Q: What does PBEsol+D3(BJ)+SOC give for rhombohedral C3H12TlN (space group R3m) (at 3 GPa) (remark: doubtful)?
A: The harmonic mean of the directional hole effective masses is 1.078 m_0.

Q: What does BLYP give for tetragonal La4Pd5In (space group P4/mmm) (remark: doubtful: it includes the strain energy of another functional's geometry)?
A: The formation energy is -0.74 eV/atom.

Task: estimate the SevenNet-l3i5+D3(BJ) (machine-learned potential) result for rhombohedral Hf3ZrS8 (space group R-3m) (+3.6% uniaxial strain along [1-100], other dimensions held).
Answer: E_strain 10.89 meV atom⁻¹ and axial stress under uniaxial loading (tensile positive) 4.284 GPa

Q: What does DFT-r2SCAN give for orthorhombic SrPd5Ga2 (space group Immm) (+1.2% biaxial strain in the (100) plane)?
A: The average volume per atom is 18.1 Å³ per atom.

Task: estimate the DFT (LDA) result for cubic platinum dinitride (space group Pa-3) (remark: doubtful).
Answer: electron band mass 0.84 m_0

Q: What does SG4 give for rhombohedral YPdAu4 (space group R3m)?
A: The density of states N(E) averaged over approximately EF ± 0.2 eV is 0.476 states/eV per atom.

Task: estimate the PET-OMat-S (machine-learned potential) result for monoclinic TaMo2S4 (space group C2/m).
Answer: average volume per atom 16.7 Å³ per atom

Q: What does DFT-PBEsol give for cubic yttrium hexaboride (space group Pm-3m) (+1% biaxial strain in the (110) plane)?
A: The average volume per atom is 9.8 Å³ per atom.

Task: estimate the DFT-PBEsol result for tetragonal Ba2AuAg3Ge4 (space group P-4m2) (at 3 GPa).
Answer: average volume per atom 21.5 Å³ per atom

Q: What does HSE06+D3 give for trigonal ScBi3Sb2Te9 (space group P3m1) (-0.5% uniaxial strain along [11-20])?
A: The calculated minimum direct band gap is 0.660 eV, the E_strain is 0.152 meV atom⁻¹ and the axial stress under uniaxial loading (tensile positive) is -0.278 GPa.

Q: What does DFT (LDA) give for monoclinic C6H3Cl3 (space group C2/c)?
A: The calculated minimum direct band gap is 3.632 eV.

Q: What does BEEF-vdW give for monoclinic Mo4Rh8Co3Ni (space group Cm)?
A: The net magnetization is 0.19 Bohr magnetons per atom.

Task: estimate the DFT-PBEsol result for Mn4Cu3Al (space group Immm) (at 6 GPa).
Answer: density of states N(E) averaged over approximately EF ± 0.2 eV 0.814 states/eV per atom

Q: What does TM give for TiSe (space group Pnma) (+0.8% uniaxial strain along [001])?
A: The density of states N(E) averaged over approximately EF ± 0.2 eV is 0.567 states/eV per atom.

Q: What does DFT-HSE06 give for hexagonal V2MoZrN4 (space group P-6m2)?
A: The density of states N(E) averaged over approximately EF ± 0.2 eV is 0.412 states/eV per atom, the polycrystalline shear modulus in the Voigt-Reuss-Hill approximation is 175.4 GPa, the Hill-averaged Young's modulus is 446.4 GPa, the C11 is 502.4 GPa, the C12 is 219.3 GPa and the C13 is 216.5 GPa.

Task: estimate the HISS+SOC result for tetragonal Ca2Cu2BiSb (space group P-4m2).
Answer: calculated electronic band gap 0.00 eV

Task: estimate the DFT-r2SCAN result for monoclinic InAlAsSb (space group P21/m).
Answer: formation energy -0.11 eV/atom

Q: What does SCAN give for orthorhombic TiIr (space group Pmma)?
A: The average volume per atom is 14.5 Å³ per atom.
Experimentally, TiIr (P4/mmm) has a volume of 15.21 Å³/atom (diffraction).

Q: What does DFT-r2SCAN give for orthorhombic Hf4InGa (space group Cmmm)?
A: The mass density is 11.98 g/cm³, the mean NN distance is 2.973 angstrom, the lattice parameter a is 4.822 angstrom, the unit-cell edge length b is 10.71 angstrom, the c lattice constant is 4.826 angstrom and the mean bond length between the Ga site and its 14 nearest neighbours is 3.191 angstrom.

Task: estimate the DFT-r2SCAN result for monoclinic Sc4As2Se3 (space group C2/m).
Answer: calculated minimum direct band gap 0.578 eV

Task: estimate the DFT-HSE06 result for AgPbSeF (space group P4/nmm) (-1% biaxial strain in the (001) plane).
Answer: relative change in the (001) interplanar spacing 1.278 %

Task: estimate the MACE-MPA-0 (machine-learned potential) result for tetragonal Fe5Co4Ni (space group P4/m) (+4.5% shear strain between [100] and [001]).
Answer: E_strain 10.38 meV atom⁻¹ and shear stress 6.333 GPa

Task: estimate the MS0 result for trigonal Zr3Co8In (space group P3m1) (spins ferromagnetic).
Answer: net magnetization 0.64 Bohr magnetons per atom

Q: What does DFT-r2SCAN give for tetragonal Ti5Al3 (space group I4/mcm) (on the lattice of Zr5Al3)?
A: The net magnetization is 0.55 Bohr magnetons per atom.

Q: What does DFT-r2SCAN give for trigonal Cu3LaAs2 (space group P-3m1)?
A: The mass density is 7.624 g/cm³, the mean NN distance is 2.597 angstrom, the lattice parameter a is 4.158 angstrom, the c lattice constant is 6.972 angstrom and the average Cu-site bond length (first coordination sphere) is 2.639 angstrom.

Task: estimate the PBEsol+SOC result for NaNi2In2 (space group C2/m).
Answer: density of states N(E) averaged over approximately EF ± 0.2 eV 0.574 states/eV per atom

Q: What does optB88-vdW give for trigonal In2AlPAs2 (space group P3m1)?
A: The electron band mass is 0.04 m_0.

Task: estimate the DFT-PBEsol result for hexagonal V4C2GaSn (space group P-6m2).
Answer: C33 305.0 GPa, C44 124.7 GPa, Poisson's ratio (Hill) 0.243, isotropic aggregate VP 6.863 km/s, transverse sound velocity vt of the polycrystalline aggregate 3.997 km/s and θD from elastic constants 571.7 K

Q: What does DFT-r2SCAN give for monoclinic La8P4Se2S (space group C2/m) (-0.8% uniaxial strain along [010])?
A: The density of states N(E) averaged over approximately EF ± 0.4 eV is 0.545 states/eV per atom, the E_strain is 0.872 meV atom⁻¹ and the axial stress under uniaxial loading (tensile positive) is -1.212 GPa.

Q: What does DFT-HSE06 give for CdCoC4N4Se4 (space group I-4)?
A: The electron band mass is 1.42 m_0.

Q: What does DFT-PBEsol give for MgCdHg2Te4 (space group Pmm2)?
A: The K0 is 40 GPa.

Task: estimate the r2SCAN+D3(BJ) result for monoclinic C8H6Se2 (space group P21/c) (at 1 GPa).
Answer: harmonic mean of the directional hole effective masses 1.925 m_0